## Hf3TiSe8 [Cmmm]
DFT-LDA results
remark: doubtful
average DOS within approximately ±0.4 eV of the Fermi level: 0.493 states/eV per atom

## In3Ag5O4 [C2/m], at 6 GPa
DFT (r2SCAN) results
average DOS within approximately ±0.4 eV of the Fermi level: 0.254 states/eV per atom

## W3SnS6Se2 [Pm], +2% biaxial strain in the (001) plane
GFN1-xTB (tight binding) results
average DOS within approximately ±0.4 eV of the Fermi level: 0.176 states/eV per atom

## Ti3Nb3Al2C4 [P-3m1]
RPBE results
average DOS within approximately ±0.4 eV of the Fermi level: 0.319 states/eV per atom

## Fe2SeTe [C222]
RPBE results
average DOS within approximately ±0.4 eV of the Fermi level: 1.246 states/eV per atom
highest spin moment of any atom: 2.585 μ_B

## Cr4GeS8 [F-43m], constrained to the V4GeS8 lattice
RPBE results
remark: doubtful
average DOS within approximately ±0.4 eV of the Fermi level: 0.277 states/eV per atom
spin polarization ratio near the Fermi energy: 43.73 %

## CoNiGeSi [Pm], ε_biax = +2% in the (001) plane, all other strains zero
LAK results
average DOS within approximately ±0.4 eV of the Fermi level: 0.319 states/eV per atom

## C14 HfFe2 [P63/mmc], constrained to the TiFe2 lattice
DFT-LDA results
average DOS within approximately ±0.4 eV of the Fermi level: 1.331 states/eV per atom
spin polarization ratio near the Fermi energy: -10.40 %
highest spin moment of any atom: 0.730 μ_B

## RuRhAl2 [P2/m], P2/m-type ordering
rSCAN results
average DOS within approximately ±0.4 eV of the Fermi level: 0.323 states/eV per atom

## HfWO4 [Pc], ε_biax = +1% in the (001) plane, all other strains zero
DFT (PBE) results
average DOS within approximately ±0.4 eV of the Fermi level: 0.377 states/eV per atom
E(ε) − E(0): 3.246 meV/atom
average of the two in-plane principal stresses (tension taken as positive): 4.831 GPa

## HfNbV2S8 [P2/m]
revPBE results
remark: doubtful: the cells may be in different spin or electronic states, so their differences needn't come from the stated change
average DOS within approximately ±0.4 eV of the Fermi level: 0.617 states/eV per atom

## sodium peroxide [P4/mmm]
r2SCAN+rVV10 results
average DOS within approximately ±0.4 eV of the Fermi level: 0.448 states/eV per atom

## Fe2Ga [Cmmm]
WC results
average DOS within approximately ±0.4 eV of the Fermi level: 0.870 states/eV per atom
highest spin moment of any atom: 1.858 μ_B

## HfTaN [Pm]
SCAN results
average DOS within approximately ±0.4 eV of the Fermi level: 0.332 states/eV per atom

## Pt2Al9 [P21/c], +0.75% equibiaxial strain in (001)
DFT (PBE) results
average DOS within approximately ±0.4 eV of the Fermi level: 0.277 states/eV per atom

## PtNiSi2 [Pm], +4.5% shear strain between [100] and [010]
DFT (r2SCAN) results
average DOS within approximately ±0.4 eV of the Fermi level: 0.280 states/eV per atom
E(ε) − E(0): 7.970 meV/atom
shear stress component: 4.113 GPa

## manganese(II) telluride [Cmcm], +3% equibiaxial strain in (001)
DFT (PBEsol) results
average DOS within approximately ±0.4 eV of the Fermi level: 0.616 states/eV per atom
highest spin moment of any atom: 3.708 μ_B
E(ε) − E(0): 9.650 meV/atom
average of the two in-plane principal stresses (tension taken as positive): 2.537 GPa
experiment: unstrained MnTe (P63/mmc): ordered moment 4.35 μB (single crystal, for Mn, single-crystal neutron diffraction at 90 K)

## nickel(II) oxide, ultrathin sheet
DFT (PBE) results
average DOS within approximately ±0.4 eV of the Fermi level: 0.860 states/eV per atom
spin polarization ratio near the Fermi energy: -45.36 %
highest spin moment of any atom: 0.900 μ_B

## HfNb3O8 [Immm], ε_biax = +3.6% in the (010) plane, all other strains zero
DFT (PBEsol) results
average DOS within approximately ±0.4 eV of the Fermi level: 0.514 states/eV per atom

## TiNbAlC [P-6m2], P-6m2 order with 0% unlike pairs
DFT (PBE) results
average DOS within approximately ±0.4 eV of the Fermi level: 0.367 states/eV per atom

## PbSn3Se8 [Cmmm]
DFT (r2SCAN) results
average DOS within approximately ±0.4 eV of the Fermi level: 0.411 states/eV per atom

## WMo2VTe8 [Pm]
DFT-LDA results
average DOS within approximately ±0.4 eV of the Fermi level: 0.366 states/eV per atom

## W5Ge3 [P63/mcm]
DFT (PBEsol) results
average DOS within approximately ±0.4 eV of the Fermi level: 0.691 states/eV per atom

## layered perovskite Sr2RuO4 [I4/mmm]
DFT (PBE) results
average DOS within approximately ±0.4 eV of the Fermi level: 0.455 states/eV per atom